Computed values

| Crystal | Symmetry | expt. | Method | Bulk modulus K [GPa] |
|---|---|---|---|---|
| V$_{7}$Ge | Pm-3, no. 200 | - | DFT (r2SCAN) | 194 |
| Mg$_{2}$GaSi | Amm2, no. 38 | - | DFT-PBEsol | 60 |
| TiInSn | Cmcm | - | DFT-PBEsol | 92 |
| MgYRhCu | F-43m, no. 216 | - | DFT-PBEsol | 96 |
| MgHfZn2 | Fm-3m | - | hybrid DFT (HSE06) | 86 |
| Mg3Au2Ag | P4/mmm | - | DFT-PBEsol | 85 |
| HfCu$_{4}$Zn | F-43m, no. 216 | - | DFT-PBEsol | 157 |
| TiRhCo4 | F-43m | - | MACE-MPA-0 (machine-learned potential) | 206 |
| ScPSe$_{3}$ | P2$_{1}$/m, no. 11 | - | DFT-PBEsol | 38 |
| ScTiB$_{4}$ | Immm, no. 71 | - | SevenNet-l3i5 (machine-learned potential) | 219 |
| zircon-type ZrSiO$_{4}$ | - | bulk modulus = 230 GPa (zircon, tetragonal, earlier measurement) | DFT-PBEsol | 221 |
| YIn$_{2}$BiSeS$_{3}$ | Pm, no. 6 | - | DFT-PBEsol | 42 |
| MgCdSi2P4 | I-4 | - | HISS | 88 |
| AlIrF$_{6}$ | R-3, no. 148 | - | DFT-PBEsol | 49 |
| Zn$_{4}$S$_{2}$SeTe | P3m1, no. 156 | - | Stillinger-Weber (force field) | 98 |
| FrCsIn$_{2}$S$_{4}$ | C2, no. 5 | - | PET-MAD-S 1.6 (machine-learned potential) | 15 |
| K2GeBr4 | C2/m | - | rev-vdW-DF2 | 20 |
| ZnAl2SnO6 | P-3m1 | - | SevenNet-0+D3(BJ) (machine-learned potential) | 80 |
| ScZrRu$_{2}$ | Fm-3m, no. 225 | - | DFT (r2SCAN) | 177 |
| RbNaZn$_{2}$Sb$_{2}$ | P-3m1, no. 164 | - | DFT-PBEsol | 27 |
| MgSc$_{2}$Pd$_{3}$ | P4/mmm, no. 123 | - | DFT-PBEsol | 115 |
| CaHg$_{2}$ZnS$_{4}$ | P3m1, no. 156 | - | DFT-PBEsol | 56 |
| V$_{4}$B$_{2}$SnGe | P-6m2, no. 187 | - | DFT-PBEsol | 171 |
| Cs2Rb2Au2AsP | Pm | - | PET-MAD-S 1.6 (machine-learned potential) | 20 |